When Mg3CdZn2Se6 in P3m1 (+3.38% shear strain between [1-100] and [0001]) is calculated with HSE06@PBE, the computed direct band gap is 2.045 eV.
We ran DFT-r2SCAN on lead zirconate (PbZrO3) in P4mm and found that its computed direct band gap is 3.077 eV.
Experimentally, unstrained W0.5Mo0.5Se2 (alloy, P63/mmc) has a smallest direct gap of 1.56 eV (optical absorption at room temperature). When ordered W0.5Mo0.5Se2 in P-6m2 ((0001) biaxial strain, ε_∥ = +2%, ε_⊥ = 0) is calculated with rev-vdW-DF2, the computed direct band gap is 1.105 eV.
When unstrained SiO2 (P42/mnm) is measured, the optical gap is 8.75 eV (single crystal, 290 K, optical absorption threshold). We ran GLLB-SC on high quartz (silica) (under uniaxial strain of -3.6% in the [1-100] direction) and found that its computed direct band gap is 9.732 eV.